PBEsol run on rhombohedral In3GaN4 (R-3m), at 2.5 GPa finished: volume = 11.6 Å³/atom
r2SCAN+rVV10 run on trigonal V2MoS2Se4 (P3m1) finished: volume = 20.3 Å³/atom
MACE-MPA-0 (machine-learned potential) run on SrLaAgS2Se (Cmcm) finished: lowest zone-centre optic mode frequency (negative when imaginary) = 39.19 cm^-1
rev-vdW-DF2 run on orthorhombic elemental sulfur (S) (Pnnm), -3% biaxial strain in the (001) plane finished: volume = 24.3 Å³/atom; vs observed: unstrained S (Pnnm): volume = 26.05 Å³/atom (diffraction)
r²SCAN run on FePtF6 (P-31c), spins ferromagnetic finished: volume = 12.4 Å³/atom
r²SCAN run on hexagonal MnRuGe (P63/mmc) (remark: doubtful; without LO-TO splitting) finished: ω_max(Γ) = 285 cm^-1
GW (G0W0@HSE06) run on orthorhombic Sn2SeTe (Pmn21) finished: calculated band gap = 0.80 eV
SOGGA11 run on tetragonal VGeO4 (I41md) finished: maximum local spin moment = 0.965 μB